Calculated properties

SnInAg₉Au (P4mm, #99) was studied in DFT-PBEsol, where its electronic DOS in a window of about ±0.4 eV centered on the Fermi energy equals 0.285 states/eV per atom.
Ge₂InSbTe₅ (P3m1, #156) (ε_[11̄00] = +1.6%, uniaxial) was studied in rev-vdW-DF2, where its computed band gap equals 0.00 eV.
Within DFT (LDA), CsCl-type RbI is found to have a volume per atom of 38.3 Å³/atom. Experimentally, RbI (Fm-3m) has a volume of 49.21 Å³/atom (diffraction).
Within DFT-PBE, AlInPSb (R3m, #160) (+4.5% (0001) biaxial strain) is found to have a volume per atom of 29.8 Å³/atom.